Calculated properties

Calculations on HfPt3Si4 (Pm) (+2.4% uniaxial strain along [100]) with SCAN yield a calculated band gap of 0.00 eV. Calculations on Hg₃CuS₄ (Pmm2) (-2% biaxial strain in the (010) plane) with DFT (PBE) yield a calculated band gap of 0.00 eV. With HSE06@PBE, we obtain for InGaAlN3 (P3m1) a calculated band gap of 1.56 eV. Calculations on Hf3SiO8 (C2/m) with hybrid DFT (HSE06) yield a calculated band gap of 4.37 eV. Calculations on Ca2AlBiO6 (Fm-3m) (at 6 GPa) with PBE+D3(BJ) yield a calculated band gap of 1.20 eV. With HSE06@PBE, we obtain for ordered W₀.₂₅Mo₀.₇₅S₀.₇₅Se₁.₂₅ (P3m1) (+3% biaxial strain in the (0001) plane) a calculated band gap of 0.80 eV. Calculations on NiCu₂Te₃ (P6̄m2) with DFT (PBE) yield a calculated band gap of 0.00 eV. With hybrid DFT (HSE06), we obtain for InCo₄AuS₈ (F4̄3m) (at 4 GPa) a calculated band gap of 1.34 eV. Calculations on ordered Mg₂Si₀.₅Ge₀.₅ (R3̄m) (+1.6% biaxial strain in the (0001) plane, other dimensions held) with PBE0@PBE yield a calculated band gap of 1.12 eV. Calculations on TiOF₂ (P4/mmm) (at 4.5 GPa) with DFT (PBEsol) yield a calculated band gap of 2.02 eV. In the lab, TiOF2 (cubic, Pm-3m) at ambient pressure shows a band gap of 2.97 eV (powder, UV-Vis diffuse reflectance). Calculations on VAgK₂Se₄ (Fddd) (-2% biaxial strain in the (001) plane) with GLLB-SC yield a calculated band gap of 1.65 eV. With DFT (PBE), we obtain for GaBAs₂ (R3m) a calculated band gap of 0.27 eV. Calculations on ordered Ge₀.₅Si₀.₅P (P3m1) (at 2 GPa) with hybrid DFT (HSE06) yield a calculated band gap of 1.24 eV. Calculations on MnO2 (Fd-3m) (spins ferromagnetic) with DFT (PBEsol) yield a calculated band gap of 0.32 eV. Measurements on MnO2 (β, P42/mnm) find a band gap of 0.26 eV. With DFT (PBEsol), we obtain for Ni₂Co₃Fe₃ (Pmmm) a calculated band gap of 0.00 eV. With DFT (PBEsol), we obtain for SrCd (R-3m) a calculated band gap of 0.00 eV.